Bi2W4Se5S3Br3Cl3 (P3) by r²SCAN → bulk modulus K 22 GPa
O7V3 (#14) by r²SCAN+D4 (remark: the magnetic order is undecided) → total magnetic moment per atom 0.10 μB per atom
Ir6NaRbSi6Sr2 (#99) by r²SCAN+rVV10 → modulus of rigidity (G) 40 GPa, tensile modulus 99 GPa
LiCa7Mg16F48 (P2) by r²SCAN → bulk modulus K 64 GPa
Ca2GaHg (#26) by revTPSS → total magnetic moment per atom 0.00 μB per atom
Cs13Ge16LiMg (#14), (001) face by r²SCAN (remark: perhaps lowered by a distortion) → E_surf 0.23 J/m2
RuZr35 (#187) by r²SCAN → average volume per atom 23.1 Å^3/atom
Hg3Mg8SnTe12 (#8) by HSEsol → theoretical E_g (with SOC) 0.79 eV, mass density 5.01 g/cc, signed distance to the hull of all other phases (positive above) 51 meV/atom
AgO3Sb (#201) by r²SCAN → average volume per atom 13.9 Å^3/atom; vs observed: AgO3Sb (Fd-3m): volume 13.44 Å³/atom (298 K, diffraction)
B3O8Tc (#19) by r²SCANh → theoretical band gap 3.83 eV
AgCd4Li3Rh4Sn4 (#215), (110) face by RPBE → *CO adsorption energy ΔE from RPBE -1.37 eV
NbW4 (#87) by r²SCAN → bulk modulus K 288 GPa
CN2Tc7 (#187), rich: N by r²SCAN → surface energy of the most stable facet and termination in the N-rich limit 1.83 J/m2, work function Φ for the most stable facet and termination at the N-rich limit 5.59 eV
Ca4SiTe2 (#62) by r²SCAN → total magnetic moment per atom 0.00 μB per atom
Al2Fe3NO2 (#164) by r²SCAN → bulk modulus K 183 GPa
AsBa2KO5 (#140) by HSE06 → total magnetic moment per atom 0.00 μB per atom